Simulation summary

Formula; Space group; Case; Functional; Remark; Result; lab value
fcc Ir; -; -0.8% biaxial strain in the (111) plane; GGA-PBEsol; -; "resistivity from phonons at 300 K (in the basal plane) 4.066 μΩ cm; resistivity from phonons at 300 K (along c) 4.034 μΩ cm; electron-phonon coupling constant λ 0.383; electrons' mean free path at 300 K 9.673 nm"; unstrained Ir (Fm-3m): resistivity = 5.3 μΩ cm (298 K, near room temperature), resistivity = 5.3 μΩ cm (293 K), electron–phonon coupling constant = 0.34 (by McMillan's formula, inverted McMillan formula from Tc and the Debye temperature)
La3NiAl5; P-62m; -; r²SCAN; -; "resistivity from phonons at 300 K (in the basal plane) 92.39 μΩ cm; resistivity from phonons at 300 K (along c) 100.4 μΩ cm; electron-phonon coupling constant λ 0.460; electrons' mean free path at 300 K 3.219 nm"; -
TiTaNbC3; P4mm; -; r²SCAN; -; "resistivity from phonons at 300 K (in the basal plane) 24.76 μΩ cm; resistivity from phonons at 300 K (along c) 21.84 μΩ cm; electron-phonon coupling constant λ 0.772; electrons' mean free path at 300 K 4.163 nm"; -
Sc3Ru2Au; P4/mmm; -; r²SCAN; doubtful; resistivity from phonons at 300 K (in the basal plane) 10.42 μΩ cm; -